Computed values

cubic WSnCu6Se8 [F-43m, #216]; B3LYP+SOC; theoretical VBM–CBM gap: 1.30 eV
Ga4C3 [R-3m]; hybrid DFT (HSE06); minimum optical phonon frequency ω_min at the Γ point (imaginary modes negative): 101.5 1/cm
trigonal Cu2Mg2Ca3As4 [P-3m1, #164], on the lattice of Sr3Mg2Cu2As4; PET-OMat-S+D3(BJ) (machine-learned potential); minimum optical phonon frequency ω_min at the Γ point (imaginary modes negative): 52.20 1/cm
trigonal Ga4In2P3Sb3 [P3m1, #156]; DFT (r2SCAN); crystal density: 5.086 g cm⁻³; average distance from each atom to its closest neighbor: 2.478 angstrom; a-axis lattice constant: 4.207 angstrom; c: 20.59 angstrom; average of the 4 shortest interatomic distances from the P site: 2.506 angstrom
rock-salt ScN, +3% biaxial strain in the (110) plane, other dimensions held; PET-OMat-S (machine-learned potential); strain energy per atom: 29.84 meV per atom; average of the two in-plane principal stresses (tension taken as positive): 13.04 GPa
orthorhombic SnSi3O8 [Pmmm, #47]; DFT (PBEsol); E_f: -2.39 eV atom⁻¹
rhombohedral HgCd4Se5 [R3m, #160], at 2 GPa; hybrid DFT (HSE06); minimum optical phonon frequency ω_min at the Γ point (imaginary modes negative): 20.26 1/cm
rhombohedral Zn4CdSe2Te3 [R3m, #160], +1% uniaxial strain along [1-100]; Stillinger-Weber (force field); volume per atom: 27.0 Å³/atom
Sc2HfInC [P4/mmm], +1.5% uniaxial strain along [110]; DFT (PBEsol); minimum optical phonon frequency ω_min at the Γ point (imaginary modes negative): 116.6 1/cm
GaAlNP [R3m], at 4 GPa; DFT (r2SCAN) (remark: without LO-TO splitting); highest Γ-point phonon frequency: 705 1/cm
monoclinic Ga2STe2 [Cc, #9]; DFT (r2SCAN) (remark: doubtful: two programs disagree under PBEsol); average Ga nearest-neighbor distance: 2.228 angstrom
monoclinic V2SiGe [P21, #4]; hybrid DFT (HSE06); v_L (polycrystal): 6.712 km/s; transverse sound velocity v_t of the polycrystalline aggregate: 3.400 km/s; Debye temperature derived from elastic moduli: 477.2 K
Ti2Ru3 [I4/mmm]; hybrid DFT (HSE06) (remark: doubtful: it includes the strain energy of another functional's geometry); E_f: -0.65 eV atom⁻¹
Zr2TiVN4 [P3m1]; DFT (r2SCAN); crystal density: 6.638 g cm⁻³; average distance from each atom to its closest neighbor: 2.173 angstrom; a-axis lattice constant: 3.022 angstrom; c: 10.67 angstrom; average of the 6 shortest interatomic distances from the V site: 2.129 angstrom
delafossite AlCuO2 [R-3m, #166]; PET-MAD-S 1.6 (machine-learned potential); volume per atom: 9.9 Å³/atom; vs expt.: volume = 10.04 Å³/atom (diffraction)
orthorhombic CdBeSSe [Pmm2, #25]; r²SCAN+rVV10; orientationally averaged effective hole mass (harmonic average): 0.396 m0
K2NiF4-type Ca2SiO4 [I4/mmm], +2% biaxial strain in the (100) plane, other dimensions held; DFT (r2SCAN); static k value: 17.5
hexagonal Al3NiNb2 [P63/mmc, #194]; DFT (r2SCAN); volume per atom: 14.8 Å³/atom
CsRb3As4H4 [P1]; DFT (PBEsol) (remark: doubtful: it relaxed to a cell whose proportions differ from the given one's by over 8%); electron effective mass m*: 0.38 m0
monoclinic AuCsSe3 [C2/c, #15]; DFT (PBEsol); minimum optical phonon frequency ω_min at the Γ point (imaginary modes negative): 22.41 1/cm
BiOF [P3m1]; HSE06+D3 (remark: without LO-TO splitting); highest Γ-point phonon frequency: 365 1/cm
monoclinic TaAlSr2O6 [C2/m, #12]; DFT (PBEsol); electron effective mass m*: 0.78 m0
scheelite WCaO4; DFT (r2SCAN); crystal density: 6.135 g cm⁻³; average distance from each atom to its closest neighbor: 1.897 angstrom; a-axis lattice constant: 5.243 angstrom; c: 11.34 angstrom; Ca–neighbour distance averaged over the 8 closest atoms: 2.453 angstrom; vs expt.: density = 6.12 g/cm³ (293 K), a = 5.242, c = 11.372 Å (scheelite, 298 K, X-ray diffraction)
tetragonal ZnYBa [P4/mmm, #123]; hybrid DFT (HSE06) (remark: doubtful: it includes the strain energy of another functional's geometry); E_f: -0.05 eV atom⁻¹